Simulation summary

Al3GaP4S12Se4 (space group P1) | HSE06 (remark: doubtful: it includes the strain energy of another functional's geometry) | heat of formation -0.6 eV atom⁻¹
nickelphosphide (Ni3P) | MS2 | DOS near E_F (about ±0.4 eV) 0.635 states/eV per atom
Au3AsO6 (space group Cmmm) | SevenNet-l3i5 (machine-learned potential) | atomic volume 14 Å³/atom
CeRu2As2 (space group I4/mmm) | PBEsol+SOC | total magnetic moment per atom 0.1 μB per atom; vs observed: saturation moment per atom = 0.234 μB (powder, in a saturating field, along c, 2 K, high-field magnetisation along the easy axis)
Pb2AlNbO6 (space group Fm-3m) | WC | hole effective mass m_h* harmonically averaged over directions 0.422 m_e
W2TaSe4Te2 (space group P3m1) | r2SCAN+rVV10 | ρ_calc 8.898 g/cm³ | mean nearest-neighbour distance 2.624 Å | lattice parameter along the a axis 3.378 Å | cell parameter along the c axis 21.15 Å | mean Ta-site bond distance (CN = 6) 2.776 Å
AgBiSe2 (space group R3m) | HSE06 | heat of formation -0.2 eV atom⁻¹; vs observed: AgBiSe2 (P-3m1): formation enthalpy = -94.1 kJ/mol (298 K, EMF)
Zn2Cd2SSe2Te (space group Amm2) | r2SCAN | energy at which optical absorption first reaches 10 per micrometre 2.888 eV | R(589 nm) 22.29 % | refractive index n (λ = 589 nm) 2.780 | extinction coefficient at 589 nm 0.149 | refractive index n (λ = 193 nm) 1.935 | extinction coefficient at 193 nm 1.877